PBEsol run on Sn3Si3C2Ge4 (space group Pmm2), (100) biaxial strain, ε = -2% finished: calculated band gap = 0.00 eV
PBE0 run on HfSSe (space group R3m), +2% strain applied along the [1-100] axis finished: calculated band gap = 1.72 eV
GW (G₀W₀@PBE) run on aluminum nitride (AlN) (space group Fm-3m), at 6 gigapascals finished: calculated band gap = 6.34 eV; vs experimental value: AlN (wurtzite, P63mc) at ambient pressure: band gap = 5.9 eV (300 K)
HSE06 run on ScGeSbTe4, sheet (remark: doubtful: the step to a band edge, which was taken from another method's bands, may not hold here) finished: calculated band gap = 0.57 eV
PBEsol run on VMoN2 (space group P-6m2), -1.5% (0001) biaxial strain, out-of-plane dimension fixed finished: calculated band gap = 0.00 eV
PBEsol run on Ti4AlC2Bi (space group P-6m2), using the Ti4AlC2Sb cell parameters finished: calculated band gap = 0.00 eV
HSE06@PBE run on InAlP2 (space group P-4m2), +0.8% biaxial strain in the (001) plane finished: calculated band gap = 2.30 eV; vs experimental value: In0.5Al0.5P (zincblende random alloy, F-43m): smallest direct gap = 2.6 eV (film, low-temperature optical absorption)
HSE06@PBE run on Ga2SeS (space group P-6m2) finished: calculated band gap = 1.82 eV
r2SCAN0 run on NbP (space group I41md) finished: calculated band gap = 0.00 eV; vs experimental value: band gap = 0 eV (non-centrosymmetric tetragonal, metallic, no gap)
r2SCAN run on Ba2SrWO6 (space group R-3), uniaxial [0001] strain of +1%, laterally clamped finished: calculated band gap = 3.41 eV
PBE run on tungsten (W) (space group I4/mmm) finished: calculated band gap = 0.00 eV; vs experimental value: W (phase not stated): band gap = 0 eV (a metal, no gap)
HSE06 run on Pb3CdSSe3 (space group R3m), +2% (0001) biaxial strain, out-of-plane dimension fixed finished: calculated band gap = 0.96 eV
GW (G₀W₀@PBE) run on rutile titania (space group P4_2/mnm) finished: calculated band gap = 3.16 eV; vs experimental value: band gap = 3.0 eV (rutile, bulk)
PBE0 run on Sr2HfPbO6 (space group Pmm2) finished: calculated band gap = 2.70 eV
HSE06@PBE run on Al6PAs3Sb2 (space group Cm), at 2 gigapascals finished: calculated band gap = 1.35 eV
PBEsol run on scheelite-type zirconium germanate finished: calculated band gap = 3.92 eV
TPSS run on Ca2HfPbO6 (space group P4/mmm), on the lattice of Ca2TiPbO6 finished: calculated band gap = 1.46 eV
PBE0@PBE run on InGa2AlO6 (space group Cm), (100) biaxial strain, ε = +1.5% finished: calculated band gap = 4.40 eV
vdW-DF-C09 run on MgZnO2 (space group P3m1) finished: calculated band gap = 1.69 eV; vs experimental value: MgZnO2 (alloy, P63mc): band gap = 4.5 eV (film)
PBE run on MgB2ZrO6 (space group R-3) finished: calculated band gap = 4.34 eV
r2SCANh run on Pb2OTe (space group P-4m2) finished: calculated band gap = 0.00 eV
r2SCAN run on In4TeSeS2, sheet finished: calculated band gap = 1.81 eV
PBE0 run on cubic perovskite BZO finished: calculated band gap = 5.30 eV; vs experimental value: band gap = 5.3 eV (cubic perovskite)
GW (G₀W₀@PBE) run on PbHgSe2 (space group P3m1) finished: calculated band gap = 0.68 eV
GW (G₀W₀@PBE) run on Cs2NaScI6 (space group Fm-3m) finished: calculated band gap = 4.59 eV; vs experimental value: optical gap = 3.1 eV (powder, diffuse reflectance)
GFN1-xTB (tight binding) run on beta-tin silicon, +2.4% strain applied along the [110] axis finished: calculated band gap = 0.00 eV; vs experimental value: unstrained Si (diamond, Fd-3m): band gap = 1.11 eV (298 K)
GW (G₀W₀@PBE) run on cinnabar-type HgSe (space group P3221) finished: calculated band gap = 0.97 eV; vs experimental value: HgSe (F-43m): band gap = 0.0 eV (zero-gap material)
GW (G₀W₀@LDA) run on zinc-blende beryllium sulphide (space group F-43m), uniaxial [001] strain of -3%, laterally clamped finished: calculated band gap = 4.27 eV; vs experimental value: unstrained BeS (F-43m): band gap = 5.5 eV
AM05 run on Fe2Pt3Ni3 (space group P4mm) finished: calculated band gap = 0.00 eV
r2SCAN run on Li4Co3OF8 (space group Cm) finished: calculated band gap = 1.32 eV
LDA run on bismuth cobaltite (BiCoO3) (space group R3c), (0001) biaxial strain, ε = +1% finished: calculated band gap = 0.00 eV; vs experimental value: unstrained BiCoO3 (tetragonal perovskite, P4mm): band gap = 1.7 eV (powder, soft X-ray emission and absorption)
PBE run on CuAu-ordered Ga2PAs (space group P-4m2), +2% biaxial strain in the (100) plane finished: calculated band gap = 0.43 eV; vs experimental value: unstrained GaP0.5As0.5 (alloy, F-43m): band gap = 2.05 eV